Task: estimate the DFT-PBE result for ordered Ta0.25Nb0.75N (space group P-6m2, No. 187).
Answer: unit-cell parameter a 2.979 angstrom, c-axis lattice parameter 11.16 angstrom, crystallographic density D_x 9.980 g cm⁻³, mean nearest-neighbour (NN) spacing 2.212 angstrom and closest atom–atom distance 2.211 angstrom

Task: estimate the DFT-r2SCAN result for ε-Cu3Sn (space group Pmmn, No. 59).
Answer: unit-cell parameter a 4.287 angstrom, lattice parameter b 5.484 angstrom, c-axis lattice parameter 4.786 angstrom, crystallographic density D_x 9.129 g cm⁻³, mean nearest-neighbour (NN) spacing 2.611 angstrom and closest atom–atom distance 2.580 angstrom
As measured, Cu3Sn (Pmmn) has a = 4.32, b = 5.49, c = 4.74 Å (diffraction, on the paper's own axes) and a density of 8.9 g/cm³ (orthorhombic Cu3Ti type).

Q: What does DFT-PBEsol give for PdCd3 (space group Pm-3m, No. 221)?
A: The unit-cell parameter a is 4.166 angstrom, the crystallographic density D_x is 10.19 g cm⁻³, the mean nearest-neighbour (NN) spacing is 2.946 angstrom and the closest atom–atom distance is 2.946 angstrom.

Task: estimate the DFT-PBEsol result for S substituting for Te (site 1 of 2) in Zn2SeTe (space group P2) (1 in 6).
Answer: unit-cell parameter a 7.066 angstrom, lattice parameter b 4.061 angstrom, c-axis lattice parameter 9.183 angstrom, average distance from the dopant site to its 4 nearest neighbors 2.394 angstrom and change in average atomic volume -2.888 %

Q: What does DFT-PBE give for Y substituting for Sc (site 2 of 2) in Sc3InN4 (space group I4/mmm) (1 in 12)?
A: The unit-cell parameter a is 4.593 angstrom, the c-axis lattice parameter is 9.212 angstrom, the average distance from the dopant site to its 6 nearest neighbors is 2.335 angstrom and the change in average atomic volume is 1.814 %.

Task: estimate the DFT-r2SCAN result for S substituting for I in La2Al2I (space group P63/mmc) (25% S).
Answer: unit-cell parameter a 4.373 angstrom, c-axis lattice parameter 17.48 angstrom, average distance from the dopant site to its 6 nearest neighbors 3.130 angstrom and change in average atomic volume -2.877 %

Q: What does DFT-PBEsol give for ordered Hg0.5Zn0.5S (space group P63mc, No. 186)?
A: The unit-cell parameter a is 3.945 angstrom and the c-axis lattice parameter is 13.14 angstrom.

Q: What does DFT-r2SCAN give for In3GaAl2N6 (space group P1)?
A: The unit-cell parameter a is 3.313 angstrom, the lattice parameter b is 5.387 angstrom and the c-axis lattice parameter is 8.894 angstrom.

Task: estimate the DFT (LDA) result for the Ni_Si defect in Ta2Si (space group I4/mcm, No. 140) (1/8 substitution).
Answer: unit-cell parameter a 6.122 angstrom, c-axis lattice parameter 4.970 angstrom, average distance from the dopant site to its 10 nearest neighbors 2.553 angstrom and change in average atomic volume -0.516 %

Q: What does DFT-PBE give for the P_Se defect (6-fold site) in a sheet of Bi3Se4 (1/16 substitution)?
A: The unit-cell parameter a is 4.288 angstrom, the thickness t measured between outermost atomic centres is 10.33 angstrom, the average distance from the dopant site to its 6 nearest neighbors is 2.997 angstrom and the ΔA_atom/A_atom is -2.518 %.

Q: What does DFT (LDA) give for the Si_Al defect in Mg2AlNbO6 (space group R3, No. 146) (1/4 substitution)?
A: The unit-cell parameter a is 5.005 angstrom, the c-axis lattice parameter is 13.62 angstrom, the average distance from the dopant site to its 6 nearest neighbors is 1.818 angstrom and the change in average atomic volume is -0.567 %.

Task: estimate the DFT-PBE result for Cr2CN (space group P-3m1).
Answer: unit-cell parameter a 3.337 angstrom, c-axis lattice parameter 8.084 angstrom, crystallographic density D_x 5.539 g cm⁻³, mean nearest-neighbour (NN) spacing 1.928 angstrom and closest atom–atom distance 1.927 angstrom

Q: What does DFT-PBEsol give for Zr3Ge3N8 (space group R-3m)?
A: The unit-cell parameter a is 6.084 angstrom and the c-axis lattice parameter is 15.47 angstrom.

Task: estimate the DFT (LDA) result for In substituting for Al in CuGaAl4O8 (space group F-43m) (1 in 8).
Answer: unit-cell parameter a 8.112 angstrom, average distance from the dopant site to its 6 nearest neighbors 2.124 angstrom and change in average atomic volume 3.732 %

Q: What does DFT-PBE give for ordered Ga0.6Al0.4Sb (space group Cm, No. 8)?
A: The unit-cell parameter a is 14.59 angstrom, the lattice parameter b is 4.406 angstrom and the c-axis lattice parameter is 10.77 angstrom.

Task: estimate the DFT-PBE result for the Tl_Cd defect in CdSnS3 (space group R-3, No. 148) (1/6 substitution).
Answer: unit-cell parameter a 6.659 angstrom, c-axis lattice parameter 18.25 angstrom, average distance from the dopant site to its 3 nearest neighbors 2.750 angstrom and change in average atomic volume 2.132 %

Q: What does DFT-r2SCAN give for the Mo_W defect in ThWB4 (space group Cmmm, No. 65) (1/4 substitution)?
A: The unit-cell parameter a is 7.509 angstrom, the lattice parameter b is 9.646 angstrom, the c-axis lattice parameter is 3.767 angstrom, the average distance from the dopant site to its 11 nearest neighbors is 2.449 angstrom and the change in average atomic volume is 0.010 %.

Q: What does DFT-PBE give for In6Al (space group C2/m)?
A: The unit-cell parameter a is 11.67 angstrom, the lattice parameter b is 3.328 angstrom and the c-axis lattice parameter is 9.401 angstrom.

Task: estimate the DFT-r2SCAN result for B substituting for C (site 2 of 3) in Ta4NbC5 (space group R-3m) (20% B).
Answer: unit-cell parameter a 3.177 angstrom, c-axis lattice parameter 38.97 angstrom, average distance from the dopant site to its 6 nearest neighbors 2.270 angstrom and change in average atomic volume 1.639 %

Q: What does DFT (LDA) give for LiZnSb (space group P63mc, No. 186)?
A: The unit-cell parameter a is 4.328 angstrom, the c-axis lattice parameter is 7.012 angstrom, the crystallographic density D_x is 5.667 g cm⁻³, the mean nearest-neighbour (NN) spacing is 2.667 angstrom and the closest atom–atom distance is 2.632 angstrom.
In experiments on it, a = 4.42 Å and the density is 5.222 g/cm³ (GaGeLi type).

Task: estimate the DFT-r2SCAN result for Zn substituting for Al in RuCuAl4 (space group P4/mmm) (12.5% Zn).
Answer: unit-cell parameter a 4.273 angstrom, c-axis lattice parameter 5.389 angstrom, average distance from the dopant site to its 10 nearest neighbors 2.762 angstrom and change in average atomic volume -0.317 %

Q: What does DFT-PBE give for rock-salt AgBr?
A: The unit-cell parameter a is 5.839 angstrom, the crystallographic density D_x is 6.267 g cm⁻³, the mean nearest-neighbour (NN) spacing is 2.919 angstrom and the Br–neighbour distance averaged over the 6 closest atoms is 2.919 angstrom.
In the lab, it shows a = 5.77 Å (sodium chloride structure, 298 K) and a density of 6.47 g/cm³ (face centered cubic).

Task: estimate the r²SCAN+D3(BJ) result for NbMoS2Se2 (space group P-6m2, No. 187).
Answer: unit-cell parameter a 3.318 angstrom and c-axis lattice parameter 12.51 angstrom

Task: estimate the DFT-PBE result for the O_N defect (site 4 of 8) in GeSi2N4 (space group Pm, No. 6) (1/16 substitution).
Answer: unit-cell parameter a 7.845 angstrom, lattice parameter b 2.981 angstrom, c-axis lattice parameter 7.963 angstrom, average distance from the dopant site to its 3 nearest neighbors 1.874 angstrom and change in average atomic volume 1.880 %